First-principles data

When NbMo₂W intermetallic in Ama2 is calculated with DFT (PBEsol), the longitudinal wave velocity of the polycrystalline aggregate is 5.552 km/s, the shear sound speed (polycrystalline) is 2.628 km/s and the Debye temperature from elastic constants is 348.0 K.

We ran PET-OMat-S (machine-learned potential) on copper hafnium arsenide (CuHf₂As₃) in P4̄m2 (at the lattice parameters of CuHf₂Sb₃) and found that its lowest optical phonon frequency at Γ (imaginary shown as negative) is 40.35 cm^-1.

When Ti₂AuZn intermetallic in I4/mmm is calculated with r2SCAN meta-GGA, the V/N is 15.9 A^3/atom.

We ran r2SCAN meta-GGA on ordered In₀.₂₅Al₀.₇₅P₀.₅As₀.₅ in R3m (+2% biaxial strain in (0001), no Poisson relaxation) and found that its computed band-gap energy is 1.78 eV.

We ran DFT (PBEsol) on Mg2SiO4 in Fd-3m (-1.5% uniaxial strain along [111]) and found that its V/N is 9.3 A^3/atom. As measured, unstrained Mg2SiO4 (Fd-3m) has a volume of 9.36 Å³/atom (diffraction).

We ran HISS on copper zinc nitride (Cu₆Zn₂N) in Fm3̄m and found that its average DOS within approximately ±0.2 eV of the Fermi level is 0.265 states/eV per atom.

When Cd4Zn2Se5Te in Cm is calculated with DFT-LDA (remark: doubtful: it includes the strain energy of another functional's geometry), the ΔEf is -0.50 eV per atom.

When ordered AlP₀.₅As₀.₂₅Sb₀.₂₅ in R3m (under 2 GPa) is calculated with r2SCAN+D3(BJ), the V/N is 22.3 A^3/atom.

We ran r2SCAN meta-GGA on TiCrRu₅Ir intermetallic in Amm2 and found that its average distance d_avg from Ru to the 12 nearest atoms is 2.680 Å.

We ran r2SCAN meta-GGA on sodium indium sulfide (NaInS₂) in R3m (at the lattice parameters of NaScS₂) and found that its computed lowest direct band-gap energy E_dir is 2.687 eV.

When barium nickel oxide (Ba₃NiO₄) in R3̄c is calculated with DFT (PBEsol), the lowest optical phonon frequency at Γ (imaginary shown as negative) is 58.65 cm^-1.

We ran vdW-DF3-opt1 on NbIr2 in I4/mmm and found that its average DOS within approximately ±0.2 eV of the Fermi level is 1.353 states/eV per atom and its Fermi-surface average of vF is 2.911 10⁵ m/s.